Computed values

Crystal; Symmetry; System; Functional; Remark; Result
W2Re3O2N8H5; Cm; -; HSE06 hybrid DFT; -; theoretical least direct gap 2.61 eV
Li2MgNi; F-43m, #216; (331) surface plane, spin-restricted; r2SCAN meta-GGA; -; surface energy 0.87 J/m2
Cu24O32PdSr7; Cmm2, #35; -; r²SCAN+U; -; bulk modulus 94 GPa
(NO2)8Cu(PF6)7F6; Cmmm; -; HSE06+D3; -; theoretical band gap 2.51 eV
Ta3Ru8Al3Sn2; P4/mmm; (112) surface; r²SCAN+rVV10; -; surface energy 3.02 J/m2
CsSc8Al2N3Te2; P4/mmm; -; r2SCAN meta-GGA; -; magnetic moment 0.00 μB/atom
HfLi2MgO4; I-4m2, #119; -; r2SCAN meta-GGA; -; "density 5.95 g/cm³; energy above competing phases 13 meV/atom; cohesive energy 5.81 eV/atom"
C6Ir2Ta2Ti5; R-3m, #166; -; r2SCAN meta-GGA; -; "density 10.22 g/cm³; energy above competing phases 125 meV/atom; cohesive energy 7.43 eV/atom; states at Fermi level 0.35 per eV per atom"
Fe2TiAl; Fm-3m; (100) surface; RPBE; -; adsorption energy of N by RPBE -1.68 eV
Ba25Cs2O28Ti2; I4mm, #107; -; r²SCAN+rVV10; -; "density 5.67 g/cm³; energy above competing phases 27 meV/atom; cohesive energy 5.36 eV/atom; states at Fermi level 0.08 per eV per atom"
CCo2N; P-6m2, #187; -; DFT (PBEsol); -; "largest atomic moment 0.52 μB; magnetisation 0.00 T; size of the spin polarisation at Fermi level 0.00 %; lead of parallel spins over the best other order -4 meV per magnetic atom"
GaCrMo2O8; Cm; -; r²SCAN+U; -; theoretical band gap 1.56 eV
tetragonal BaO2; I4/mmm; -; an estimate of Ce³⁺'s light (r²SCAN+U ΔSCF and a learned potential's force constants, scaled to measurement); -; estimated energy of Ce³⁺'s 5d-4f emission 2.76 eV
Cs2GaAlTi2O8; P21; -; derived from the study of a defect (r²SCAN, against HSE06's band edges), and from the study of self-trapping (r²SCAN, with the carrier's self-interaction removed); -; cost of replacing a hole by a proton -1.60 eV
Ac4Co3O12W; P21/c, #14; -; r²SCAN+U; -; formation energy -2.77 eV/atom
As2Ni4Y; P42/mnm, #136; (201) surface plane, spin-restricted; r2SCAN meta-GGA; -; work function 4.15 eV
SrCa2F6; I4/mmm; -; r2SCAN meta-GGA; -; formation energy -4.24 eV/atom
Fe5Nd3O12 garnet; -; -; r²SCAN+U; -; "density 5.94 g/cm³; energy above competing phases 3 meV/atom"
Ba4IrO7; P-1, #2; -; r2SCAN meta-GGA; -; "density 6.59 g/cm³; energy above competing phases 11 meV/atom; cohesive energy 5.23 eV/atom"
In2O5Si; C2/c, #15; -; r2SCAN meta-GGA; -; bulk modulus 151 GPa
In3Al2F9; P63/m; -; r²SCAN+rVV10; -; volume 19.8 Å³/atom
Ba2CaZn2; I4/mmm; -; r2SCAN meta-GGA; the magnetic order is undecided; "largest atomic moment 0.04 μB; magnetisation 0.01 T; size of the spin polarisation at Fermi level 2 %"
Mg2As2O7; C2; -; r2SCAN meta-GGA; -; formation energy -2.05 eV/atom
Na3NbO4; P2/c, #13; -; r2SCAN meta-GGA; -; electron hopping barrier 0.04 eV
Al4Ca7Ge6; Amm2, #38; (001) surface plane, differently terminated; r2SCAN meta-GGA; -; surface energy 0.55 J/m2
Si40V17; C2, #5; -; r2SCAN meta-GGA; -; volume 13.1 Å³/atom
BaN3Pa3Te; P4/nmm, #129; -; r2SCAN meta-GGA; -; volume 23.6 Å³/atom
Cu2HfO4; I41/a, #88; -; r²SCAN+U; the magnetic order is undecided; magnetic moment 0.00 μB/atom
CsTh2As2P; P-3m1; (0001) surface, another cut; r²SCAN+rVV10; may be polar; surface energy 0.91 J/m2
Br3Mg2S2; P-1, #2; -; r2SCAN meta-GGA; -; bulk modulus 11 GPa
LaPt4Hg; P63mc; -; r2SCAN meta-GGA; -; volume 19.1 Å³/atom
Pt2Sc; I41/amd, #141; (001) surface plane; r2SCAN meta-GGA; -; work function 4.48 eV